Computed values

Sc3In3Ga2N8 [P2/m], +1.2% biaxial strain in the (010) plane
functional: DFT-PBEsol
cell volume per atom: 11.5 Å³/atom

VTi2Ta2N5 [P-6m2, hexagonal]
functional: DFT (r2SCAN)
cell volume per atom: 9.9 Å³/atom

LuVO4 [P2/c]
functional: DFT-PBEsol
cell volume per atom: 10.8 Å³/atom
measured: LuVO4 (I41/amd): volume 12.80 Å³/atom (298 K, diffraction)

Al4Ga3Sb7 [I-4m2, tetragonal]
functional: hybrid DFT (HSE06)
cell volume per atom: 29.2 Å³/atom

IrRbCs2O6 [Fm-3m, cubic]
functional: DFT (r2SCAN)
cell volume per atom: 19.4 Å³/atom

hexagonal diamond Si, under uniaxial strain of +0.5% in the [0001] direction
functional: DFT-PBEsol
cell volume per atom: 20.1 Å³/atom
measured: unstrained Si (Fd-3m): volume 20.02 Å³/atom (298 K, diffraction)

AlNi [R-3m]
functional: optB86b-vdW
cell volume per atom: 12.4 Å³/atom
measured: AlNi (Pm-3m): volume 11.96 Å³/atom (diffraction)

YLaO4 [P1, triclinic]
functional: DFT (r2SCAN)
cell volume per atom: 14.2 Å³/atom

NbTaAl10 [P312]
functional: DFT-PBEsol
cell volume per atom: 16.0 Å³/atom

AlP [P-6m2]
functional: r²SCAN-L
cell volume per atom: 16.6 Å³/atom

Zn2MgC3N6 [C2/m, monoclinic]
functional: DFT-PBEsol
cell volume per atom: 10.6 Å³/atom

Ni5Sc [F-43m, cubic], (111)-plane biaxial strain: +1.6%
functional: DFT (r2SCAN)
cell volume per atom: 12.3 Å³/atom
measured: unstrained Ni5Sc (P6/mmm): volume 12.34 Å³/atom (diffraction)

BaZn4Si3 [P4/mmm]
functional: r²SCAN+SOC
cell volume per atom: 18.9 Å³/atom

ordered Sn1.5Si1.5Pb [P3m1, trigonal], (10-10)-plane biaxial strain: +1%
functional: DFT (r2SCAN)
cell volume per atom: 31.0 Å³/atom

SnH4 [C2/c, monoclinic], at 3 gigapascals
functional: r²SCAN+D3(BJ)-ATM
cell volume per atom: 11.4 Å³/atom

CoTa2 [I4/mcm, tetragonal]
functional: PET-OMAD-S (machine-learned potential)
cell volume per atom: 15.1 Å³/atom
measured: volume 15.49 Å³/atom (diffraction)